[GGA-PBEsol] trirutile manganese antimonate (remark: not the ground state): magnetization M = 0.54 Bohr magnetons per atom; vs experimental value: MnSb2O6 (trigonal chiral layered, P321): saturation moment per atom = 0.5444 μB (powder, in a saturating field, 2.4 K, pulsed-field magnetisation)
[MACE-MPA-0 (machine-learned potential)] Sc3Fe2Cu [P4/mmm]: elastic constant C44 = 37.33 GPa, Voigt-Reuss-Hill Poisson ratio ν_VRH = 0.316, longitudinal wave velocity of the polycrystalline aggregate = 5.343 km s⁻¹, aggregate shear-wave velocity V_S = 2.772 km s⁻¹, elastic Debye temperature θ_D = 366.0 K
[r2SCAN meta-GGA] tetragonal BaLu2PdO5 [P4/mbm], in the unit cell of BaLa2PdO5: median optical transition energy = 6.880 eV
[rVV10] Pt2MoS6 [C2/m]: average volume per atom = 20.4 A^3/atom
[r2SCAN+rVV10] Cu3NiTe4 [P-43m]: theoretical electronic band gap = 0.00 eV
[rVV10] gray arsenic [R-3m]: DOS within ~0.2 eV of E_F = 0.120 states/eV per atom
[HSE06 hybrid DFT] tetragonal MgHg2ZnTe4 [P-4m2], in the unit cell of CdHg2ZnTe4: elastic constant C33 = 52.71 GPa, elastic constant C44 = 22.01 GPa, Voigt-Reuss-Hill Poisson ratio ν_VRH = 0.314, longitudinal wave velocity of the polycrystalline aggregate = 3.142 km s⁻¹, aggregate shear-wave velocity V_S = 1.635 km s⁻¹, elastic Debye temperature θ_D = 168.7 K
[PBEsol+U] alpha-manganese(II) sulfate: theoretical electronic band gap = 3.70 eV